First-principles data

[rev-vdW-DF2] TaCo2 in Fd-3m, on the lattice of PuCo2: mean density of states in a window of roughly ±0.2 eV centred on EF = 1.567 states/eV per atom, spin polarisation of the electronic states near the Fermi level = -25.54 %, largest single-site spin moment (m_max) = 0.425 μB
[HSE] HfPd2Se6 in C2/m, on the lattice of PtPd2Se6: mean density of states in a window of roughly ±0.2 eV centred on EF = 0.253 states/eV per atom
[LAK] hexagonal Ca3PdGa3Ge2 in P-62m, No. 189, +3% biaxial strain in (0001), no Poisson relaxation: mean density of states in a window of roughly ±0.2 eV centred on EF = 0.297 states/eV per atom
[PBEsol+SOC] tetragonal CrPt6Pb in P4/mmm, No. 123: mean density of states in a window of roughly ±0.2 eV centred on EF = 1.002 states/eV per atom, largest single-site spin moment (m_max) = 2.634 μB, largest orbital moment magnitude on any atom = 0.197 μB
[GGA-PBEsol] tetragonal Nb5Cd2 in I4/mmm, No. 139, cell parameters taken from Nb5Au2: mean density of states in a window of roughly ±0.2 eV centred on EF = 0.767 states/eV per atom
[WC] Rh2Co3 in Fmmm: mean density of states in a window of roughly ±0.2 eV centred on EF = 1.564 states/eV per atom, spin polarisation of the electronic states near the Fermi level = -49.98 %, largest single-site spin moment (m_max) = 1.905 μB
[HISS] trigonal Co4Pd3Ni3 in P3m1, No. 156, uniaxial [11-20] strain of +2%, laterally clamped: mean density of states in a window of roughly ±0.2 eV centred on EF = 0.249 states/eV per atom, spin polarisation of the electronic states near the Fermi level = -16.40 %, largest single-site spin moment (m_max) = 2.424 μB
[r2SCAN+SOC] cubic LuCu5 in F-43m, No. 216: mean density of states in a window of roughly ±0.2 eV centred on EF = 0.527 states/eV per atom
[GGA-PBEsol] tetragonal YScAu2Cd2 in P4/mmm, No. 123, (110) plane strained biaxially by -3%: mean density of states in a window of roughly ±0.2 eV centred on EF = 0.451 states/eV per atom, total energy per atom referenced to zero strain = 25.25 meV atom⁻¹, mean in-plane stress σ∥ (positive = tensile) = -7.030 GPa
[TM] AgInSn in C2/m: mean density of states in a window of roughly ±0.2 eV centred on EF = 0.447 states/eV per atom
[HISS] 1T-silicon ditelluride in P-3m1, No. 164, [1-100] axis strained uniaxially by -2.4% (remark: doubtful: the k-mesh, or the interpolation on it, may be too coarse): mean density of states in a window of roughly ±0.2 eV centred on EF = 0.291 states/eV per atom, average band velocity magnitude at EF = 5.344 10⁵ m/s
[LAK] rhombohedral Mg2ZrAu2Ga2 in R-3m, No. 166: mean density of states in a window of roughly ±0.2 eV centred on EF = 0.376 states/eV per atom
[rev-vdW-DF2] trigonal TaPt2S2Se4 in P3m1, No. 156, [11-20] axis strained uniaxially by +1%: mean density of states in a window of roughly ±0.2 eV centred on EF = 0.293 states/eV per atom, total energy per atom referenced to zero strain = 0.734 meV atom⁻¹, σ (uniaxial, tension positive) = 1.093 GPa
[HSE] β-FeB in Pnma: mean density of states in a window of roughly ±0.2 eV centred on EF = 0.193 states/eV per atom, spin polarisation of the electronic states near the Fermi level = -37.17 %, largest single-site spin moment (m_max) = 3.060 μB [expt.: ordered moment 1.1 μB (for Fe, 4 K, magnetisation)]
[TM] cubic Hf3Pt in Pm-3n, No. 223: mean density of states in a window of roughly ±0.2 eV centred on EF = 1.103 states/eV per atom
[rMS-RPBEl] tetragonal NiAu3 in I4/mmm, No. 139 (remark: doubtful: the average over energy may be far from the value at the Fermi level itself, and can even change the other way): mean density of states in a window of roughly ±0.2 eV centred on EF = 0.602 states/eV per atom
[rSCAN] ScSi2 in P6/mmm: mean density of states in a window of roughly ±0.2 eV centred on EF = 0.569 states/eV per atom, average band velocity magnitude at EF = 6.494 10⁵ m/s
[r²SCAN] tetragonal Ta2W3 in I4/mmm, No. 139: mean density of states in a window of roughly ±0.2 eV centred on EF = 0.501 states/eV per atom, isotropic shear modulus μ (Hill approximation) = 106.6 GPa, polycrystalline Young's modulus (Hill) = 282.7 GPa, elastic tensor component C11 = 450.8 GPa, elastic tensor component C12 = 178.2 GPa, elastic tensor component C13 = 186.0 GPa [expt.: Ta0.4W0.6 (alloy, Im-3m): Young's modulus 290 GPa (polycrystal, powder metallurgy, read from smoothed curve)]
[LDA] rhombohedral In4NPSb2 in R3m, No. 160, (0001) plane strained biaxially by +1.5%: mean density of states in a window of roughly ±0.2 eV centred on EF = 0.138 states/eV per atom, total energy per atom referenced to zero strain = 3.449 meV atom⁻¹, mean in-plane stress σ∥ (positive = tensile) = 1.398 GPa
[GGA-PBEsol] trigonal Cu7Pd2 in P-31m, No. 162: mean density of states in a window of roughly ±0.2 eV centred on EF = 0.366 states/eV per atom
[GGA-PBEsol] cubic Ba2MnVO6 in Fm-3m, No. 225, pressurized to 10 GPa: mean density of states in a window of roughly ±0.2 eV centred on EF = 0.208 states/eV per atom, spin polarisation of the electronic states near the Fermi level = -61.18 %, largest single-site spin moment (m_max) = 2.179 μB
[r2SCAN-L] orthorhombic ScWO4 in Cmmm, No. 65: mean density of states in a window of roughly ±0.2 eV centred on EF = 0.308 states/eV per atom
[r²SCAN] tetragonal TiW2Ge2 in P4/mbm, No. 127, cell parameters taken from TiTa2Ge2: mean density of states in a window of roughly ±0.2 eV centred on EF = 0.662 states/eV per atom
[r²SCAN] rhombohedral LiGe2 in R-3m, No. 166, uniaxial [0001] strain of +3%, laterally clamped: mean density of states in a window of roughly ±0.2 eV centred on EF = 0.343 states/eV per atom, average band velocity magnitude at EF = 6.805 10⁵ m/s, total energy per atom referenced to zero strain = 2.545 meV atom⁻¹, σ (uniaxial, tension positive) = 1.598 GPa
[optB86b-vdW] rhombohedral Sc4Ag2ZnAl in R-3m, No. 166: mean density of states in a window of roughly ±0.2 eV centred on EF = 0.954 states/eV per atom
[vdW-DF-cx] rhombohedral Nb2CO2 in R-3m, No. 166: mean density of states in a window of roughly ±0.2 eV centred on EF = 0.198 states/eV per atom
[WC] YRu in P63/mmc: mean density of states in a window of roughly ±0.2 eV centred on EF = 0.414 states/eV per atom, average band velocity magnitude at EF = 6.740 10⁵ m/s, energy relative to the CsCl-type phase = 47.09 meV atom⁻¹
[r²SCAN] cubic Mn7Ni in Im-3m, No. 229: mean density of states in a window of roughly ±0.2 eV centred on EF = 0.645 states/eV per atom, spin polarisation of the electronic states near the Fermi level = -50.25 %, largest single-site spin moment (m_max) = 3.739 μB
[GGA-PBEsol] ScPtSi in I41md, on the lattice of GdPtSi: mean density of states in a window of roughly ±0.2 eV centred on EF = 0.692 states/eV per atom
[HSE] Ir3Pt2Ni in C2/m: mean density of states in a window of roughly ±0.2 eV centred on EF = 0.755 states/eV per atom
[r²SCAN] Mg4Pt3Cd in P4/mmm: mean density of states in a window of roughly ±0.2 eV centred on EF = 0.296 states/eV per atom
[HSE] monoclinic molybdenum diarsenide in C2/m, No. 12, +2% biaxial strain in (010), no Poisson relaxation: mean density of states in a window of roughly ±0.2 eV centred on EF = 0.199 states/eV per atom